First-principles data

We ran PBEsol on MgVN₂ (R3̄m) (ferromagnetic) and found that its a is 2.888 Å, its lattice constant c is 14.97 Å, its density is 4.757 g/cm^3 and its mean nearest-neighbor separation is 2.055 Å.
When CdPbSeTe (P4/nmm) (at a pressure of 2 GPa) is calculated with r²SCAN, the a is 4.400 Å, the lattice constant c is 11.75 Å, the density is 7.682 g/cm^3, the mean nearest-neighbor separation is 2.769 Å, the minimum first-shell distance around Se is 2.643 Å and the longest Se bond length in the first coordination shell is 3.111 Å.
We ran r²SCAN on Ba₂MgB₂O₆ (R3̄m) and found that its a is 5.351 Å, its lattice constant c is 16.53 Å, its density is 5.065 g/cm^3 and its mean nearest-neighbor separation is 1.700 Å. Measurements on Ba2MgB2O6 (R-3m) find a = 5.343, c = 16.52 Å (X-ray diffraction).
When Fe₂Co₅Ni₅ (C2/m) (under biaxial strain of +0.5% in the (010) plane) is calculated with PBEsol, the a is 10.44 Å, the lattice parameter b is 3.487 Å, the lattice constant c is 7.779 Å, the density is 9.162 g/cm^3, the mean nearest-neighbor separation is 2.441 Å and the minimum first-shell distance around Ni is 2.436 Å.
When CrMn₃Ni₂ (Amm2) (at a pressure of 4 GPa) is calculated with r²SCAN, the a is 4.008 Å, the lattice parameter b is 2.405 Å, the lattice constant c is 12.92 Å, the density is 8.909 g/cm^3, the mean nearest-neighbor separation is 2.403 Å and the minimum first-shell distance around Mn is 2.399 Å.
When HfZr₂CoNi₂Al₃ (Amm2) (under biaxial strain of -2% in the (001) plane) is calculated with r²SCAN, the a is 3.441 Å, the lattice parameter b is 11.52 Å, the lattice constant c is 6.961 Å, the density is 7.440 g/cm^3, the mean nearest-neighbor separation is 2.532 Å and the minimum first-shell distance around Al is 2.396 Å.
We ran PBEsol on ZnGa3 (Cmmm) and found that its a is 5.791 Å, its lattice parameter b is 8.284 Å, its lattice constant c is 2.816 Å, its density is 6.749 g/cm^3 and its mean nearest-neighbor separation is 2.816 Å.
We ran r²SCAN on K₂PtI₃Br (Amm2) and found that its a is 4.564 Å, its lattice parameter b is 10.66 Å, its lattice constant c is 11.55 Å, its density is 4.338 g/cm^3 and its mean nearest-neighbor separation is 2.807 Å.
When C12H16NiO2S8 (P-1) is calculated with rVV10, the a is 7.620 Å, the lattice parameter b is 8.005 Å, the lattice constant c is 8.738 Å, the density is 1.792 g/cm^3 and the mean nearest-neighbor separation is 1.307 Å.
When C6H5ClN2 (P-1) is calculated with r2SCAN+D3(BJ), the a is 6.361 Å, the lattice parameter b is 7.322 Å, the lattice constant c is 8.111 Å, the density is 1.475 g/cm^3 and the mean nearest-neighbor separation is 1.171 Å. As measured, it has a = 6.617, b = 7.655, c = 8.35 Å (single crystal, 123 K, single-crystal X-ray diffraction, on the paper's own axes).
When Cu₂SiSe₄ (I4̄2m) is calculated with r²SCAN, the a is 5.434 Å, the lattice constant c is 10.46 Å, the density is 5.066 g/cm^3 and the mean nearest-neighbor separation is 2.313 Å.
When AgCu (P21/m) (-0.75% uniaxial strain along [001]) is calculated with r²SCAN, the a is 6.868 Å, the lattice parameter b is 2.806 Å, the lattice constant c is 6.881 Å, the density is 9.863 g/cm^3, the mean nearest-neighbor separation is 2.579 Å and the minimum first-shell distance around Cu is 2.499 Å. As measured, unstrained AgCu (amorphous) has a density of 9.75 g/cm³ (metallic glass).
We ran r²SCAN on MnAu₅ (Pmmn) (ferromagnetic) and found that its a is 3.949 Å, its lattice parameter b is 8.882 Å, its lattice constant c is 5.896 Å, its density is 16.70 g/cm^3 and its mean nearest-neighbor separation is 2.847 Å.
We ran rVV10 on C₂₉H₂₃OP (Cc) (at a pressure of 0.5 GPa) and found that its a is 15.47 Å, its lattice parameter b is 9.486 Å, its lattice constant c is 14.91 Å, its density is 1.333 g/cm^3, its mean nearest-neighbor separation is 1.150 Å and its minimum first-shell distance around P is 1.513 Å. Experimentally, C29H23OP (Cc) has a = 15.88, b = 9.954, c = 15.133 Å (single crystal, 273 K, single-crystal X-ray diffraction, on the paper's own axes).
We ran PBEsol on MnPtS₂ (R3̄m) (spin-unpolarized) and found that its a is 3.020 Å, its lattice constant c is 21.87 Å, its density is 9.062 g/cm^3 and its mean nearest-neighbor separation is 2.236 Å.
We ran HSE06 on PbSnTeSe (Pmm2) and found that its a is 4.413 Å, its lattice parameter b is 6.281 Å, its lattice constant c is 9.101 Å, its density is 7.011 g/cm^3, its mean nearest-neighbor separation is 3.004 Å and its minimum first-shell distance around Te is 3.071 Å.
We ran HSE06 on InGaAl₅P₇ (R3m) and found that its a is 3.912 Å, its lattice constant c is 67.18 Å, its density is 3.001 g/cm^3 and its mean nearest-neighbor separation is 2.377 Å.
We ran r²SCAN on YScCu₂O₂Se₂ (P4mm) and found that its a is 3.781 Å, its lattice constant c is 8.741 Å, its density is 5.992 g/cm^3 and its mean nearest-neighbor separation is 2.315 Å.
When C40 WAl₂ (at a pressure of 6 GPa) is calculated with r²SCAN, the a is 4.774 Å, the lattice constant c is 6.696 Å, the density is 8.965 g/cm^3, the mean nearest-neighbor separation is 2.620 Å, the minimum first-shell distance around Al is 2.620 Å and the longest Al bond length in the first coordination shell is 2.778 Å. Experiment gives WAl2 (P6422) at ambient pressure a = 4.742, c = 6.606 Å (X-ray diffraction).
We ran r²SCAN on BaLa₂MgS₅ (I4/mcm) (+2% axial strain in the [110] direction) and found that its a is 8.083 Å, its lattice constant c is 13.89 Å, its density is 4.389 g/cm^3, its mean nearest-neighbor separation is 2.657 Å, its minimum first-shell distance around Ba is 3.445 Å and its longest Ba bond length in the first coordination shell is 3.491 Å.
When Mn6BGe2 (P-62m) (+1.5% uniaxial strain along [11-20]) is calculated with r²SCAN, the a is 6.492 Å, the lattice constant c is 3.154 Å, the density is 6.951 g/cm^3, the mean nearest-neighbor separation is 2.386 Å, the minimum first-shell distance around B is 2.196 Å and the longest B bond length in the first coordination shell is 2.197 Å.
We ran r²SCAN on RhAgNiAl5 (P3m1) (at 2 GPa) and found that its a is 4.176 Å, its lattice constant c is 7.868 Å, its density is 5.650 g/cm^3, its mean nearest-neighbor separation is 2.480 Å, its minimum first-shell distance around Ni is 2.508 Å and its longest Ni bond length in the first coordination shell is 3.106 Å.
When Sc₃ZnO (Cmcm) is calculated with r²SCAN, the a is 3.327 Å, the lattice parameter b is 11.44 Å, the lattice constant c is 8.725 Å, the density is 4.324 g/cm^3 and the mean nearest-neighbor separation is 2.357 Å.
We ran rev-vdW-DF2 on ZrMo₂O₈ (zirconium molybdate) (P3̄m1) and found that its a is 5.924 Å, its lattice constant c is 5.874 Å, its density is 3.825 g/cm^3, its mean nearest-neighbor separation is 1.794 Å, its minimum first-shell distance around Mo is 1.714 Å and its longest Mo bond length in the first coordination shell is 1.798 Å. Measurements on ZrMo2O8 (phase not stated) find a density of 3.9 g/cm³.